Simulation summary

K5SeCl3 [P-62m]
functional: LDA
remark: doubtful
lattice constant c: 4.331 Å

SnSiGe2 [R3m], +1% biaxial strain in the (10-10) plane
functional: GGA-PBEsol
lattice constant c: 20.47 Å
density: 4.817 g/cm³
mean distance to the nearest neighbour: 2.473 Å
shortest distance from Ge to its first shell of neighbours: 2.410 Å
longest distance from Ge to its first shell of neighbours: 2.664 Å
strain normal to the (10-10) plane: -0.646 %

Ruddlesden-Popper Sr2SnO4 [I4/mmm], +1.2% biaxial strain in the (100) plane
functional: GGA-PBEsol
lattice constant c: 12.71 Å
density: 5.634 g/cm³
mean distance to the nearest neighbour: 2.155 Å
shortest distance from Sr to its first shell of neighbours: 2.416 Å
longest distance from Sr to its first shell of neighbours: 2.416 Å
strain normal to the (100) plane: -0.622 %
measured: unstrained Sr2SnO4 (K2MgF4 type, I4/mmm): a = 4.037, c = 12.53 Å

Ba2BiTaO6 [R-3], -3% biaxial strain in the (10-10) plane
functional: GGA-PBEsol
lattice constant c: 14.21 Å
density: 8.323 g/cm³
mean distance to the nearest neighbour: 2.158 Å
shortest distance from Ta to its first shell of neighbours: 1.979 Å
longest distance from Ta to its first shell of neighbours: 1.997 Å
strain normal to the (10-10) plane: 2.893 %

CoCu3 [R-3m], -4.5% biaxial strain in the (11-20) plane
functional: GGA-PBEsol
lattice constant c: 23.67 Å
density: 9.788 g/cm³
mean distance to the nearest neighbour: 2.402 Å
shortest distance from Cu to its first shell of neighbours: 2.401 Å
longest distance from Cu to its first shell of neighbours: 2.608 Å
strain normal to the (11-20) plane: 4.772 %

MgCuO2 [P4mm]
functional: rev-vdW-DF2
remark: doubtful
lattice constant c: 10.33 Å

Sr2ZrTiO6 [Pmm2]
functional: GGA-PBEsol
remark: doubtful
lattice constant c: 4.105 Å
mean distance from the Zr site to its 6 nearest neighbours: 2.051 Å

Ba3ZrTi2O9 [P4mm], +2% uniaxial strain along [100]
functional: GGA-PBEsol
lattice constant c: 12.09 Å
density: 6.085 g/cm³
mean distance to the nearest neighbour: 2.155 Å
shortest distance from O to its first shell of neighbours: 1.887 Å
longest distance from O to its first shell of neighbours: 2.083 Å
mean transverse strain: -0.553 %

BaSr2Ru3O9 [P4/mmm], -2% uniaxial strain along [100]
functional: GGA-PBE
lattice constant c: 12.05 Å
density: 6.655 g/cm³
mean distance to the nearest neighbour: 2.139 Å
shortest distance from Ba to its first shell of neighbours: 2.806 Å
longest distance from Ba to its first shell of neighbours: 2.905 Å

LaZnPO [P4/nmm], +0.5% biaxial strain in the (100) plane
functional: GGA-PBE
lattice constant c: 8.996 Å
density: 5.653 g/cm³
mean distance to the nearest neighbour: 2.434 Å
shortest distance from O to its first shell of neighbours: 2.373 Å
longest distance from O to its first shell of neighbours: 2.381 Å
strain normal to the (100) plane: -0.234 %
measured: unstrained LaZnPO (P4/nmm): a = 4.04, c = 8.91 Å

ScZnInO4 [R3m], +2.25% biaxial strain in the (11-20) plane
functional: r²SCAN
lattice constant c: 27.04 Å
density: 5.278 g/cm³
mean distance to the nearest neighbour: 2.048 Å
shortest distance from Sc to its first shell of neighbours: 1.969 Å
longest distance from Sc to its first shell of neighbours: 2.167 Å
strain normal to the (11-20) plane: -2.097 %

rutile TiO2, -2% uniaxial strain along [100]
functional: GGA-PBEsol
lattice constant c: 2.949 Å
density: 4.295 g/cm³
mean distance to the nearest neighbour: 1.944 Å
shortest distance from Ti to its first shell of neighbours: 1.944 Å
longest distance from Ti to its first shell of neighbours: 1.971 Å
mean transverse strain: 0.729 %
measured: unstrained TiO2 (rutile, P42/mnm): c = 3 Å, density = 4.24 g/cm³

Lu3CuS3Te2 [P-62m], +3% biaxial strain in the (10-10) plane
functional: GGA-PBE
lattice constant c: 4.430 Å
density: 4.665 g/cm³
mean distance to the nearest neighbour: 2.492 Å
shortest distance from Te to its first shell of neighbours: 2.937 Å
longest distance from Te to its first shell of neighbours: 2.970 Å
strain normal to the (10-10) plane: -3.766 %

Sc2ZnGeO6 [P-6m2]
functional: GGA-PBEsol
remark: doubtful
lattice constant c: 11.52 Å
mean distance from the Ge site to its 2 nearest neighbours: 1.787 Å

molybdenite (MoS2) [P63/mmc], at 0.5 GPa
functional: rev-vdW-DF2
remark: doubtful
lattice constant c: 12.23 Å
measured: MoS2 (β (hP6), P63/mmc) at ambient pressure: a = 3.16, c = 12.294 Å

Co3Ni4Cu [P4mm], -2% uniaxial strain along [100]
functional: GGA-PBE
lattice constant c: 14.41 Å
density: 9.034 g/cm³
mean distance to the nearest neighbour: 2.440 Å
shortest distance from Co to its first shell of neighbours: 2.440 Å
longest distance from Co to its first shell of neighbours: 2.575 Å
mean transverse strain: 0.572 %